DFT results

SrZnSnS4 (space group I-4, No. 82) was studied in r2SCAN, where its cell volume per atom equals 25.6 Å³/atom.
Al2O3: the α-Al2O3(0001) surface with 2 F, 2 O and 2 H added, structure 29f458 was studied in PBEsol, where its energy difference ΔE with respect to the starting configuration equals -5.35 eV.
A (110)-oriented surface of CsCl-type RhIn was studied in r2SCAN+rVV10, where its E_vac − E_F equals 4.77 eV.
In the lab, NaTaO3 (Pnma) shows a volume of 12.54 Å³/atom (diffraction). NaTaO3 (space group R3c, No. 161) was studied in r2SCAN, where its cell volume per atom equals 11.8 Å³/atom.
Within r2SCAN+rVV10, RbSrBr3 (space group Pnma, No. 62) is found to have a net spin moment of 0.00 Bohr magnetons per atom.
Er2CuP2 (space group P63/mmc, No. 194) was studied in r2SCAN, where its calculated density equals 8.16 g/cm³, its formation energy ΔE_cp relative to the most competing phases equals 49 meV/atom and its DOS(E_F) equals 0.27 per eV per atom.
Within r2SCAN, a (111)-oriented surface of BaPdH (space group Cmcm, No. 63) is found to have an E_vac − E_F of 2.28 eV.
In the lab, ZrSnS3 (Pnma) shows a volume of 23.63 Å³/atom (295 K, diffraction). Within r2SCAN+rVV10, ZrSnS3 (space group Pnma, No. 62) is found to have a cell volume per atom of 24.0 Å³/atom.
Within r2SCAN+rVV10, the (10-14) surface of Y2C electride (space group R-3m) is found to have a surface energy σ of 1.08 J m⁻².
MoN2 (space group I-42d, No. 122) was studied in r2SCAN+rVV10, where its calculated density equals 2.87 g/cm³ and its cohesive energy equals 5.27 eV per atom.
SrCaBe4As4 (space group P-3m1) was studied in HSE06, where its calculated bandgap equals 1.09 eV.
Within PBE, RbLiIr4B4 (space group P4/mmm) is found to have a calculated density of 9.68 g/cm³, a formation energy ΔE_cp relative to the most competing phases of 3 meV/atom, a cohesive energy of 5.95 eV per atom and a DOS(E_F) of 0.13 per eV per atom.